When AlB3N2P2 [P3m1] (+2.4% biaxial strain in the (0001) plane) is calculated with GFN1-xTB (tight binding), the cell volume per atom is 11 A^3/atom.

When Ba2SrTi3O9 [Amm2] is calculated with PET-OMAD-S (machine-learned potential), the cell volume per atom is 12 A^3/atom.

We ran DFT (PBE) on TiO2(B) [C2/m] (-2% uniaxial strain along [010]) and found that its cell volume per atom is 12 A^3/atom. Experimentally, unstrained TiO2 (P42/mnm) has a volume of 10.41 Å³/atom (diffraction).

We ran DFT (PBE) on Hf3Si3N8 [P-6] and found that its cell volume per atom is 14 A^3/atom.

We ran CHGNet 0.3.0 (machine-learned potential) on calcite-type scandium orthoborate [R-3c] (-1% biaxial strain in the (11-20) plane) and found that its cell volume per atom is 10 A^3/atom. Measurements on unstrained ScBO3 (R-3c) find a volume of 9.93 Å³/atom (diffraction).

When MoSTe [P63mc] is calculated with DFT (LDA), the cell volume per atom is 20 A^3/atom.

We ran DFT (PBE) on indium metaphosphate [Cc] and found that its cell volume per atom is 14 A^3/atom. In the lab, it shows a volume of 13.12 Å³/atom (diffraction).

When GaAlNP [P3m1] is calculated with DFT (PBEsol), the cell volume per atom is 15 A^3/atom.

When MgZn3O4 [Pm] (+0.75% biaxial strain in the (010) plane) is calculated with DFT (PBEsol), the cell volume per atom is 12 A^3/atom.

We ran DFT (PBEsol) on Ca2ZrTiO6 [P4mm] and found that its cell volume per atom is 13 A^3/atom.

We ran PBE+D3(BJ) on ScVF6 [P-31m] and found that its cell volume per atom is 15 A^3/atom.

When HfTi3Si4 [Pm] (+1% uniaxial strain along [010]) is calculated with PET-OMat-S (machine-learned potential), the cell volume per atom is 16 A^3/atom.